First-principles data

According to LDA, CsK2SbO4 (I-42m) (at 5 GPa) has a cell volume per atom of 18.3 Å3/atom.
According to r2SCAN, Bi1 Hf1 Ti2 (P4/mmm, #123) has a formation energy of -0.13 eV per atom.
At the PET-OMat-S+D3(BJ) (machine-learned potential) level, Cs2 H4 Mg1 (I4/mmm, #139) (remark: without LO-TO splitting) shows a highest optical phonon frequency at Γ of 1098 cm-1.
According to PBEsol, Cs2 F6 Pb1 (P-3m1, #164) (pressurized to 3 GPa) (remark: without LO-TO splitting) has a highest optical phonon frequency at Γ of 500 cm-1.
According to AM05, Ag2 Mg1 Sr3 (P4/mmm, #123) has a cell volume per atom of 30.1 Å3/atom.
At the PBEsol level, H1 K1 Rb2 Te1 (P4/mmm, #123) ([100] axis strained by +3%, remaining dimensions unchanged) shows a lowest optical phonon frequency at Γ (imaginary shown as negative) of 31.77 cm-1, an average high-frequency dielectric constant of 3.995 and a directionally averaged long-wavelength refractive index of 1.999.
At the PET-MAD-S 1.6 (machine-learned potential) level, Cs1 F4 Na1 Rb2 (Imm2, #44) shows a formation energy of -2.82 eV per atom.
According to HSE06, V4Cr (R-3m) has a cell volume per atom of 12.6 Å3/atom.
At the r2SCAN level, Mo4 Pt1 Rh3 (Fmm2, #42) shows a formation energy of -0.25 eV per atom.
According to DD-r2SCANH+SOC, Al3 N4 Y1 (I-42m, #121) has a calculated direct gap Eg,dir of 4.877 eV.
At the PET-OMat-S (machine-learned potential) level, zinc-blende mercury selenide (F-43m, #216) shows a cell volume per atom of 30.8 Å3/atom. Measurements on it find a volume of 28.15 Å³/atom (diffraction).
At the r2SCAN level, As1 La1 S1 Sr1 (R3m, #160) (strained +5.4% in shear between [11-20] and [0001]) shows a lowest optical phonon frequency at Γ (imaginary shown as negative) of 87.66 cm-1, an average high-frequency dielectric constant of 7.532 and a directionally averaged long-wavelength refractive index of 2.744.